Simulation summary

Task: estimate the PBEsol result for monoclinic Ga₄SiO₈ (C2/m) (under 1.5 GPa).
Answer: volume per atom 10.5 Å3/atom

Q: What does PBEsol give for zinc blende gallium monoarsenide (F4̄3m)?
A: The lattice parameter a is 5.661 angstrom, the mass density is 5.296 g/cc, the average nearest-neighbor distance is 2.451 angstrom, the shortest Ga–neighbor distance in the first coordination shell is 2.451 angstrom and the longest Ga–neighbour distance in the first coordination sphere is 2.451 angstrom.
Experiment gives GaAs (F-43m) a = 5.64 Å (zinc-blende) and a density of 5.32 g/cm³ (zincblende, 300 K).

Task: estimate the r2SCAN+D3(BJ) result for trigonal ordered WS₀.₇₅Se₁.₂₅ (P3m1) ((0001) in-plane biaxial strain of -2%).
Answer: volume per atom 18.9 Å3/atom

Q: What does PBE+U give for orthorhombic Cu₂MnO₄ (Imma)?
A: The lattice parameter a is 5.643 angstrom, the cell parameter along the b axis is 11.77 angstrom and the unit-cell edge length c is 5.290 angstrom.

Task: estimate the PBEsol result for monoclinic GeSiN₂O (Cc) (+2% strain applied along the [010] axis) (remark: without LO-TO splitting).
Answer: ω_max(Γ) 986 cm-1

Q: What does PET-OMAD-S (machine-learned potential) give for CdI2-type silicon(IV) sulfide (remark: doubtful: it includes the strain energy of another functional's geometry)?
A: The energy per atom referenced to the Ibam structure is 14.20 meV/atom.

Q: What does PBE give for spinel Sn3N4 (Fd-3m) (at 12 GPa) (remark: doubtful)?
A: The directionally averaged hole effective mass (harmonic mean) is 0.822 m0.

Q: What does PBEsol give for monoclinic Cu₂GeO₂ (C2/c)?
A: The mass density is 6.257 g/cc, the average nearest-neighbor distance is 1.881 angstrom, the lattice parameter a is 7.586 angstrom, the cell parameter along the b axis is 7.795 angstrom, the unit-cell edge length c is 5.391 angstrom and the β (conventional cell) is 129.5 degrees.

Q: What does LDA give for monoclinic ordered CsGeCl₁.₅Br₁.₅ (Cm) ((001) in-plane biaxial strain of +2.4%)?
A: The directionally averaged hole effective mass (harmonic mean) is 0.060 m0, the strain energy is 5.650 meV/atom and the half-trace of the in-plane stress tensor (compression negative) is 1.270 GPa.

Task: estimate the GW (G0W0@PBE) result for tetragonal ordered MgS₀.₅Se₀.₅ (P4̄m2) (-0.8% strain applied along the [001] axis).
Answer: calculated E_g (direct) 4.292 eV

Task: estimate the PBEsol result for monoclinic LuAlTa₂O₈ (P2).
Answer: volume per atom 11.2 Å3/atom

Task: estimate the PBEsol result for 3C-carborundum ((001) in-plane biaxial strain of -0.5%).
Answer: volume per atom 10.3 Å3/atom
As measured, unstrained SiC (F-43m) has a volume of 10.35 Å³/atom (diffraction).

Q: What does PBE give for hexagonal LaMoGe₃ (P6₃/mmc)?
A: The formation energy from the elements is -0.48 eV per atom.

Task: estimate the PET-MAD-S 1.6 (machine-learned potential) result for Nb3Sb (Pm-3n).
Answer: volume per atom 18.5 Å3/atom
Measurements on Nb3Sb (Pm-3n) find a volume of 18.19 Å³/atom (diffraction).

Q: What does LDA give for trigonal ordered Sc₀.₅Ga₀.₅N (P3m1) ((112̄0) in-plane biaxial strain of +1.5%)?
A: The volume per atom is 12.7 Å3/atom.

Task: estimate the LDA result for rhombohedral PbSnO₂ (R3m) ((0001) in-plane biaxial strain of +3%).
Answer: volume per atom 18.0 Å3/atom

Q: What does r2SCAN give for cubic perovskite lanthanum scandium oxide?
A: The volume per atom is 13.3 Å3/atom.
Experimentally, LaScO3 (Pnma) has a volume of 13.31 Å³/atom (diffraction).

Task: estimate the PBE+D3(BJ) result for trigonal TiSTe (P3m1) (at the lattice parameters of WSTe) (remark: doubtful).
Answer: mean density of states in a window of roughly ±0.4 eV centred on E_F 0.789 states/eV per atom

Task: estimate the PBE result for monoclinic Ba₄SbNbS₈ (C2/m) (under uniaxial strain of +2.4% in the [010] direction, other dimensions fixed).
Answer: mean density of states in a window of roughly ±0.4 eV centred on E_F 0.180 states/eV per atom and uniaxial stress (+ tensile, − compressive) 1.878 GPa

Q: What does PBEsol give for cubic ordered Si₀.₆₂₅Ge₀.₃₇₅ (P4̄3m)?
A: The lowest optical-branch frequency at the BZ center (negative for an imaginary mode) is 92.71 cm-1.

Task: estimate the PBE result for fcc Fe (Fm-3m) (remark: not the ground state).
Answer: elastic tensor component C12 147.8 GPa, elastic tensor component C44 181.3 GPa, largest on-site spin moment 1.043 μB, Hill-averaged Poisson ratio 0.229, polycrystalline longitudinal elastic wave velocity v_l 6.702 km s⁻¹ and polycrystalline transverse sound velocity 3.973 km s⁻¹
Experiment gives it a C12 of 122 GPa (fcc, 1428 K), a C44 of 77 GPa (fcc, 1428 K) and an ordered moment of 0.7 μB (γ (fcc), for Fe, approximate, metastable γ-Fe at low temperature). Experiment gives Fe (Im-3m) a longitudinal speed of sound of 5900 m/s (298 K) and a transverse speed of sound of 3.23 km/s (293 K, isotropic solid). Experiment gives Fe (bcc, Im-3m) a Poisson's ratio of 0.293.

Task: estimate the PBEsol result for orthorhombic ZrTa₃Si₈ (Amm2).
Answer: mean density of states in a window of roughly ±0.4 eV centred on E_F 0.415 states/eV per atom

Q: What does PW91 give for a sheet of Bi2Sb4Te9 (+2% biaxial strain in its plane)?
A: The average electron effective mass is 0.09 m0.

Task: estimate the HSE06+D3(BJ) result for a free-standing 2D crystal of ordered SnGePI₀.₅Br₀.₅.
Answer: calculated band gap 1.35 eV

Task: estimate the HSE06@PBE result for monoclinic Mg₅ZnS₆ (C2/m).
Answer: calculated E_g (direct) 3.257 eV

Q: What does PBEsol give for linnaeite (cobalt(II,III) sulfide) (biaxially strained by +2% in the (001) plane, cell otherwise fixed)?
A: The calculated band gap is 0.00 eV.

Q: What does r2SCAN give for monoclinic GeBiInTe₄ (P2)?
A: The mean density of states in a window of roughly ±0.4 eV centred on E_F is 0.181 states/eV per atom.

Q: What does PBEsol give for monoclinic ordered CdS₀.₂₅Se₀.₅Te₀.₂₅ (Cm)?
A: The volume per atom is 28.7 Å3/atom.

Task: estimate the MACE-MPA-0 (machine-learned potential) result for MgHgZn2O4 (P3m1).
Answer: incompressibility 103 GPa

Q: What does PET-MAD-S 1.6 (machine-learned potential) give for CuAu-ordered In₀.₅Ga₀.₅Sb (P4̄m2)?
A: The incompressibility is 44 GPa.

Q: What does PBE give for monoclinic Nb₂TiCrN₄ (P2/m)?
A: The formation energy from the elements is -0.99 eV per atom.

Task: estimate the r2SCAN result for orthorhombic Hf₂NbTi₅Si₈ (Pmm2).
Answer: longest Nb–neighbour distance in the first coordination sphere 2.887 angstrom